DFT results

When MgGeSn2O6 (R3) is calculated with DFT-LDA, the calculated smallest direct gap is 2.115 eV.
When LiAgTa2O6 (R32) is calculated with DFT (PBEsol), the hole mass (harmonic mean over directions) is 1.859 m_e.
When Pt (Fm-3m) is measured, the volume is 15.08 Å³/atom (diffraction). We ran PW91 on hcp Pt (P63/mmc) and found that its volume is 15.8 Å³/atom.
We ran HSE06@PBE on Tl2CO3 (C2/m) (+4.5% biaxial strain in the (010) plane) and found that its calculated smallest direct gap is 3.572 eV.
We ran PET-OMat-S (machine-learned potential) on ordered SrZrSe1.5Te1.5 (Amm2) (remark: without LO-TO splitting) and found that its top optical phonon is 258 cm-1.
We ran DFT (PBE) on Cs4V2Ga7 (R-3m) and found that its energy of formation is 0.25 eV/atom.
When Nb4CN3 (P-3m1) is calculated with DFT (PBEsol), the volume is 10.8 Å³/atom.
When Li7VAs4 (C2/c) is calculated with DFT (PBEsol), the mean electron mass is 1.54 m_e.
When a sheet of MnBiInTe4 is calculated with rSCAN, the net moment is 0.71 μB/atom.
When CoAgCu (P3m1) is calculated with EAM (force field), the elastic constant C44 is 33.84 GPa.
When ordered W0.5Mo0.5SSe (Cm) (+3.6% uniaxial strain along [001]) is calculated with PBE+D3(BJ), the longest distance from W to its first shell of neighbours is 2.555 Å and the mean transverse strain is -0.794 %.
When Ba3SrNb2O9 (P-3m1) (+1% uniaxial strain along [0001]) is calculated with DFT (PBEsol), the energy relative to the unstrained cell is 0.280 meV/atom and the uniaxial stress, positive in tension is 0.715 GPa.
When ordered In0.6Ga0.4P0.4As0.6 (R3m) is calculated with PBE0, the calculated smallest direct gap is 1.438 eV.
We ran revPBE on W2MoO9 (Cmmm) (+1% biaxial strain in the (001) plane) and found that its calculated smallest direct gap is 0.921 eV.
When In2GaSb3 (Imm2) is calculated with DFT-LDA, the energy of formation is -0.12 eV/atom.
Measurements on Cs2CdSe2O6 (R-3m) find a volume of 18.52 Å³/atom (298 K, diffraction). When Cs2CdSe2O6 (R-3m) is calculated with PET-OMat-S (machine-learned potential), the volume is 19.7 Å³/atom.